First-principles data

r2SCAN+rVV10 run on K4AgAsSe (R3m, rhombohedral) finished: average volume per atom = 35.5 Å3/atom
r2SCAN meta-GGA run on Ba16TiOsW6O40 (P1, triclinic), (11-2)-oriented surface (remark: may be polar) finished: γ_surf = 0.59 J m-2
r2SCAN+rVV10 run on CsInSbTe (C2/c, monoclinic) finished: density ρ = 4.87 g/cc, ΔE vs. competing phases = 57 meV/atom, cohesive energy (E_coh) = 2.85 eV atom⁻¹
r2SCAN meta-GGA run on HP-(VO)2P2O7 finished: average volume per atom = 11.4 Å3/atom; vs experimental value: (VO)2P2O7 (Pca21): volume = 11.83 Å³/atom (diffraction)
r2SCAN+rVV10 run on NaFe2SbO4(SO4)2 (P-1, triclinic) finished: E_f = -1.57 eV atom⁻¹
r2SCAN+rVV10 run on Sc2Te2Se (Fddd) finished: E_f = -1.60 eV atom⁻¹
r2SCAN+rVV10 run on RbSnGeSiP3 (Cmc21, orthorhombic) finished: average volume per atom = 26.1 Å3/atom
r2SCAN meta-GGA run on β-Ag2MoO4, (100)-oriented surface finished: γ_surf = 0.44 J m-2
rev-vdW-DF2 run on SbTe (P-3m1) finished: density ρ = 6.38 g/cc, ΔE vs. competing phases = 1 meV/atom, N(EF) = 0.02 per eV per atom
r2SCAN meta-GGA run on AlB2-type YB2 (P6/mmm) finished: magnetization M = 0.00 μB per atom
HSE06 hybrid DFT run on K6Cu3MnTa2Se4S8 (Fddd, orthorhombic) finished: calculated Eg^dir = 0.75 eV, calculated fundamental gap including spin–orbit effects = 0.68 eV
r2SCAN+U run on GdGaTiO5 (Pbam, orthorhombic) finished: average volume per atom = 11.6 Å3/atom
r2SCAN+rVV10 run on insoluble anhydrite (CaSO4) finished: magnetization M = 0.00 μB per atom
DFT (PBEsol) run on Ba2La2GeS3 (Pmma, orthorhombic) finished: bulk modulus = 56 GPa
r2SCAN+rVV10 run on BiAlTe2 (P-3m1, trigonal) finished: density ρ = 6.25 g/cc, ΔE vs. competing phases = 189 meV/atom, cohesive energy (E_coh) = 3.04 eV atom⁻¹, N(EF) = 0.36 per eV per atom
DFT (PBEsol) run on Sn2Te3 (R-3m, rhombohedral) finished: density ρ = 6.77 g/cc, ΔE vs. competing phases = 21 meV/atom, N(EF) = 0.46 per eV per atom